Computed values

* NbMo2CN2 (P3m1), (11-20) surface, 5.8 Å film: GGA-PBE specific surface energy 2.57 J/m²
* MoSeTe (P-6m2, no. 187), neutral Se-on-Mo antisite (next to 6 Te), supercell size: 24 atoms: HSEsol (remark: doubtful) total spin moment per cell 0.500 Bohr magnetons, largest on-site spin moment 0.092 Bohr magnetons
* ordered Ta0.5Nb0.5N (P321, no. 150): PET-OMAD-S (machine-learned potential) cell volume per atom 11.3 Å3/atom
* Mo2W (Cmcm, no. 63), (001) surface, 4.4 Å thick film: GGA-PBEsol DOS near EF (about ±0.2 eV) 0.994 states/eV per atom
* wurtzite GaN (P63mc), neutral Ga vacancy, 36-atom cell: GGA-PBEsol total spin moment per cell 2.988 Bohr magnetons, largest on-site spin moment 0.440 Bohr magnetons
* Pt4Bi7Sb (R3): vdW-DF-cx (remark: doubtful: it includes the strain energy of another functional's geometry) formation enthalpy -0.18 eV atom⁻¹
* ordered WGe0.75Si1.25 (Amm2, no. 38), neutral vacant W site (next to 6 Ge and 4 Si), supercell size: 24 atoms: DFT-LDA DOS near EF (about ±0.4 eV) 0.237 states/eV per atom
* ordered MoSe0.75Te1.25 (Cm, no. 8), neutral vacant Te site (site 3 of 5), 24-atom supercell, referenced to the pure elements: r²SCAN (remark: doubtful: it includes the strain energy of another functional's geometry) defect formation enthalpy ΔHf 2.90 eV
* lautite (CuAsS), (100) surface, 5.6 Å thick film: r²SCAN ionisation energy 4.63 eV
* demicheleite-(I) (bismuth sulfide iodide), (010) surface, 8.4 Å thick film: BLYP EA 3.54 eV; vs measured: BiSI (Pnma): electron affinity = 4.3 eV (film, nanostructure, UPS ionisation energy minus optical gap)
* InBP2 (P3m1, no. 156), (11-20) surface, 5.4 Å thick film: MACE-MPA-0 (machine-learned potential) specific surface energy 0.02 J/m²
* Be4NiSi (F-43m), Ge substituting for Be, 1 in 16: PET-OMat-S (machine-learned potential) energy of substitution 2.56 eV